Task: estimate the PET-OMAD-S (machine-learned potential) result for tetragonal ordered Si1.5Ge0.5C (I-4m2).
Answer: C44 104.5 GPa

Task: estimate the DFT (LDA) result for rhombohedral SnBiSbTe4 (R3m).
Answer: C44 39.25 GPa and polycrystalline Poisson's ratio ν (Hill average) 0.235

Task: estimate the DFT-PBE result for Sr2TiPbO6 (P4mm).
Answer: C44 41.97 GPa, largest normal-mode wavenumber at the simulation cell's Brillouin-zone center 723.7 cm⁻¹, polycrystalline Poisson's ratio ν (Hill average) 0.276, polycrystalline longitudinal sound velocity 4.754 km s⁻¹, speed of sound (shear waves, polycrystal) 2.644 km s⁻¹ and Debye temperature from elastic constants 359.5 K

Task: estimate the PET-OMAD-S (machine-learned potential) result for tetragonal Sn3Si2Ge (I-4m2).
Answer: C44 32.64 GPa, largest normal-mode wavenumber at the simulation cell's Brillouin-zone center 342.7 cm⁻¹, alloy formation enthalpy from the I-4m2 parent compounds SnGe and SnSi 9.719 meV/atom, polycrystalline Poisson's ratio ν (Hill average) 0.303, empirical-model Hv 3.826 GPa and polycrystalline longitudinal sound velocity 4.263 km s⁻¹

Task: estimate the PET-OMat-S (machine-learned potential) result for hexagonal Ca3SSe2 (P-6m2).
Answer: C44 26.71 GPa

Task: estimate the SevenNet-0 (machine-learned potential) result for BaPbS2 (R-3m).
Answer: C44 28.87 GPa

Task: estimate the MACE-MPA-0 (machine-learned potential) result for Cd2Hg2TeSe3 (P3m1).
Answer: C44 11.58 GPa, largest normal-mode wavenumber at the simulation cell's Brillouin-zone center 158.8 cm⁻¹ and alloy formation enthalpy from the P3m1 parent compounds CdHgTe2 and CdHgSe2 5.958 meV/atom

Task: estimate the PET-OMat-S (machine-learned potential) result for trigonal Ti2NbCN2 (P-3m1).
Answer: C44 167.3 GPa

Q: What does SevenNet-0+D3(BJ) (machine-learned potential) give for rhombohedral InGaO3 (R-3)?
A: The C44 is 58.20 GPa, the polycrystalline Poisson's ratio ν (Hill average) is 0.340, the polycrystalline longitudinal sound velocity is 6.218 km s⁻¹, the speed of sound (shear waves, polycrystal) is 3.063 km s⁻¹ and the Debye temperature from elastic constants is 455.1 K.

Task: estimate the PET-OMat-S (machine-learned potential) result for rhombohedral ordered FeSn0.125Ge0.125Si0.75 (R3).
Answer: C44 105.3 GPa, largest normal-mode wavenumber at the simulation cell's Brillouin-zone center 432.8 cm⁻¹ and alloy formation enthalpy from the R3 parent compounds Fe4GeSi3 and Fe4SnSi3 6.841 meV/atom

Q: What does MACE-MPA-0 (machine-learned potential) give for CoAg (P-6m2)?
A: The C44 is 34.65 GPa.

Q: What does PET-OMAD-S+D3(BJ) (machine-learned potential) give for tetragonal ordered Na0.5Li0.5Cl (P4/mmm)?
A: The C44 is 16.83 GPa, the polycrystalline Poisson's ratio ν (Hill average) is 0.236, the polycrystalline longitudinal sound velocity is 5.196 km s⁻¹, the speed of sound (shear waves, polycrystal) is 3.055 km s⁻¹ and the Debye temperature from elastic constants is 381.6 K.

Task: estimate the PET-OMat-S (machine-learned potential) result for tetragonal TiNbCN (P4/mmm).
Answer: C44 116.4 GPa, polycrystalline Poisson's ratio ν (Hill average) 0.268, polycrystalline longitudinal sound velocity 8.539 km s⁻¹, speed of sound (shear waves, polycrystal) 4.810 km s⁻¹ and Debye temperature from elastic constants 724.4 K
In the lab, TiNbCN (alloy, Fm-3m) shows a Poisson's ratio of 0.22 (sound velocity).

Task: estimate the SevenNet-0 (machine-learned potential) result for rhombohedral K2ZnS2O6 (R-3m).
Answer: C44 14.73 GPa, largest normal-mode wavenumber at the simulation cell's Brillouin-zone center 916.8 cm⁻¹, polycrystalline Poisson's ratio ν (Hill average) 0.300, polycrystalline longitudinal sound velocity 5.012 km s⁻¹, speed of sound (shear waves, polycrystal) 2.680 km s⁻¹ and Debye temperature from elastic constants 367.8 K

Q: What does MACE-MPA-0 (machine-learned potential) give for rhombohedral Zr2PtNiSn2 (R3m)?
A: The C44 is 58.53 GPa.

Q: What does PET-OMat-S (machine-learned potential) give for trigonal VMoN2 (P3m1)?
A: The C44 is 234.6 GPa and the polycrystalline Poisson's ratio ν (Hill average) is 0.226.

Q: What does MACE-MPA-0 (machine-learned potential) give for rhombohedral AuSbTe2 (R3m)?
A: The C44 is 11.36 GPa, the polycrystalline Poisson's ratio ν (Hill average) is 0.271, the polycrystalline longitudinal sound velocity is 2.204 km s⁻¹, the speed of sound (shear waves, polycrystal) is 1.234 km s⁻¹ and the Debye temperature from elastic constants is 133.1 K.

Task: estimate the MACE-MPA-0 (machine-learned potential) result for tetragonal VNbO4 (P-42_1m).
Answer: C44 74.06 GPa

Task: estimate the PET-OMat-S (machine-learned potential) result for tetragonal PtCuAl2 (P4/mmm).
Answer: C44 70.94 GPa

Q: What does CHGNet 0.3.0 (machine-learned potential) give for tetragonal Sr2ScVO6 (I4/m)?
A: The C44 is 69.61 GPa, the polycrystalline Poisson's ratio ν (Hill average) is 0.294, the polycrystalline longitudinal sound velocity is 6.953 km s⁻¹, the speed of sound (shear waves, polycrystal) is 3.758 km s⁻¹ and the Debye temperature from elastic constants is 536.4 K.

Task: estimate the PET-MAD-S 1.6+D3(BJ) (machine-learned potential) result for rhombohedral InAlS3 (R32).
Answer: C44 37.30 GPa, largest normal-mode wavenumber at the simulation cell's Brillouin-zone center 384.0 cm⁻¹, polycrystalline Poisson's ratio ν (Hill average) 0.313, polycrystalline longitudinal sound velocity 6.061 km s⁻¹, speed of sound (shear waves, polycrystal) 3.163 km s⁻¹ and Debye temperature from elastic constants 392.0 K

Task: estimate the MACE-MPA-0 (machine-learned potential) result for Cd2Ni5Zn5 (P-3m1).
Answer: C44 39.24 GPa and largest normal-mode wavenumber at the simulation cell's Brillouin-zone center 321.4 cm⁻¹

Task: estimate the PET-MAD-S 1.6 (machine-learned potential) result for SnGeSeTe (R3m).
Answer: C44 27.25 GPa, polycrystalline Poisson's ratio ν (Hill average) 0.225, polycrystalline longitudinal sound velocity 2.978 km s⁻¹, speed of sound (shear waves, polycrystal) 1.774 km s⁻¹ and Debye temperature from elastic constants 191.5 K

Q: What does MACE-MPA-0 (machine-learned potential) give for rhombohedral InAlO3 (R3c)?
A: The C44 is 84.39 GPa, the largest normal-mode wavenumber at the simulation cell's Brillouin-zone center is 649.7 cm⁻¹, the polycrystalline Poisson's ratio ν (Hill average) is 0.269, the polycrystalline longitudinal sound velocity is 6.954 km s⁻¹, the speed of sound (shear waves, polycrystal) is 3.909 km s⁻¹ and the Debye temperature from elastic constants is 590.3 K.

Q: What does PET-OMAD-S (machine-learned potential) give for rhombohedral PbSnSSe (R3m)?
A: The C44 is 44.63 GPa, the polycrystalline Poisson's ratio ν (Hill average) is 0.298, the polycrystalline longitudinal sound velocity is 3.497 km s⁻¹, the speed of sound (shear waves, polycrystal) is 1.877 km s⁻¹ and the Debye temperature from elastic constants is 210.7 K.

Task: estimate the MACE-MPA-0 (machine-learned potential) result for rhombohedral ordered PbSe0.125S0.375Te0.5 (R-3m).
Answer: C44 31.43 GPa, largest normal-mode wavenumber at the simulation cell's Brillouin-zone center 154.8 cm⁻¹, alloy formation enthalpy from the R-3m parent compounds Pb2SeTe and Pb2STe 0.915 meV/atom, polycrystalline Poisson's ratio ν (Hill average) 0.279, polycrystalline longitudinal sound velocity 3.027 km s⁻¹ and speed of sound (shear waves, polycrystal) 1.676 km s⁻¹

Task: estimate the PET-OMat-S (machine-learned potential) result for tetragonal NbMoCr2N2 (P4mm).
Answer: C44 106.2 GPa, polycrystalline Poisson's ratio ν (Hill average) 0.295, polycrystalline longitudinal sound velocity 7.673 km s⁻¹, speed of sound (shear waves, polycrystal) 4.135 km s⁻¹ and Debye temperature from elastic constants 618.1 K

Task: estimate the MACE-MPA-0 (machine-learned potential) result for trigonal CoNiCu (P3m1).
Answer: C44 67.72 GPa, polycrystalline Poisson's ratio ν (Hill average) 0.299, polycrystalline longitudinal sound velocity 5.596 km s⁻¹, speed of sound (shear waves, polycrystal) 2.998 km s⁻¹ and Debye temperature from elastic constants 444.7 K

Task: estimate the PET-OMat-S (machine-learned potential) result for MnCrIr6Si8 (R3).
Answer: C44 42.89 GPa, largest normal-mode wavenumber at the simulation cell's Brillouin-zone center 462.6 cm⁻¹ and alloy formation enthalpy from the R3 parent compounds CrIr3Si4 and MnIr3Si4 0.056 meV/atom

Q: What does SevenNet-l3i5 (machine-learned potential) give for rhombohedral Au5CuSn6 (R-3)?
A: The C44 is 15.70 GPa and the polycrystalline Poisson's ratio ν (Hill average) is 0.401.

Q: What does MACE-MPA-0+D3(BJ) (machine-learned potential) give for MgZn4O5 (R3m)?
A: The C44 is 35.60 GPa and the polycrystalline Poisson's ratio ν (Hill average) is 0.361.

Q: What does rigid-ion Morse (force field) give for MgZnSnGeO6 (R3)?
A: The C44 is 49.80 GPa, the largest normal-mode wavenumber at the simulation cell's Brillouin-zone center is 807.9 cm⁻¹, the alloy formation enthalpy from the R3 parent compounds MgZnGe2O6 and MgZnSn2O6 is 7.770 meV/atom, the polycrystalline Poisson's ratio ν (Hill average) is 0.302, the polycrystalline longitudinal sound velocity is 6.618 km s⁻¹ and the speed of sound (shear waves, polycrystal) is 3.527 km s⁻¹.